First-principles data

Al$_2$GaN$_3$ (space group I$\bar{4}$m2, No. 119) | DFT-PBE | theoretical smallest direct gap: 2.943 eV; vs expt.: Al2GaN3 (alloy, P63mc): band gap = 4.87 eV (film, optical transmittance and reflectance)